Calculated properties

| Formula | Space group | Theory | Elastic modulus C33 [GPa] | Elastic modulus C44 [GPa] | Elastic modulus C66 [GPa] | measured |
|---|---|---|---|---|---|---|
| rhombohedral dibismuth tritelluride | - | BEEF-vdW | 6.7 | 6.6 | 19.2 | C33 = 47.68 GPa (single crystal, 300 K), C44 = 27.4 GPa (at room temperature, on a single crystal), C66 = 23.35 GPa (single crystal, 300 K, sound velocity) |
| ruthenium oxide | Pa-3, no. 205 | rev-vdW-DF2 | 479 | 166 | 166 | C44 = 144 GPa (cubic Pa-3, Brillouin scattering) |